Calculated properties

MnBi2Te4 (R-3m), sheet, 1 layer
functional: LDA
electron band mass: 0.80 m_0

Zn₄Pb₃GeO₈, 2D sheet
functional: AM05
remark: doubtful
E_vac − E_VBM: 3.69 eV

alpha-germanium telluride, (11-20) facet, 6.3 Å film
functional: PBEsol
electron affinity (EA): 4.43 eV
experiment: GeTe (R3m): electron affinity = 4.2 eV (2e+20 carriers per cm³, from Al-Al2O3-GeTe junction, tunnelling)

tetragonal cesium lead bromide (CsPbBr₃) (I4/mcm, No. 140), (100) facet, 8.3 Å film
functional: PBE
avg. NN distance rNN: 3.050 Å
film thickness measured between the outermost atomic centers: 7.098 Å
closest atom–atom distance: 2.802 Å

high-pressure rhombohedral KO₃Cl
functional: r2SCAN
cell volume per atom: 16.2 A^3/atom
experiment: KO3Cl (P21/m): volume = 17.05 Å³/atom (diffraction)

monoclinic HfVSe₄ (P2₁/c, No. 14), (001) facet, 6.0 Å film
functional: r2SCAN
calculated electronic band gap: 0.00 eV

beta-silicon carbide
functional: PBEsol
calculated largest gap near EF: 1.258 eV
calculated energy gap between occupied and unoccupied states: 1.258 eV
experiment: band gap = 2.2 eV (3C, bulk)

L12 Fe₃Pt
functional: PBE
cell volume per atom: 13.1 A^3/atom
experiment: volume = 14.49 Å³/atom (diffraction)

rhombohedral MgGeTi₂O₆ (R3, No. 146)
functional: HSE06
calculated electronic band gap: 2.73 eV

tetragonal hafnium titanate (HfTiO₄) (I4₁/amd, No. 141)
functional: PBEsol
volumetric mass density: 6.714 g/cm³
avg. NN distance rNN: 1.845 Å
cell length a: 6.737 Å
cell length c: 6.330 Å
average distance d_avg from Ti to the 4 nearest atoms: 1.796 Å
experiment: HfTiO4 (Pbcn): density = 7.21 g/cm³

sudburyite (palladium antimonide) (P6₃/mmc, No. 194)
functional: PBEsol
DOS near EF (about ±0.4 eV): 0.468 states/eV per atom

anticotunnite sodium sulfide, (001) facet, 4.2 Å film
functional: MACE-MPA-0+D3(BJ) (machine-learned potential)
surface formation energy: 0.57 J/m^2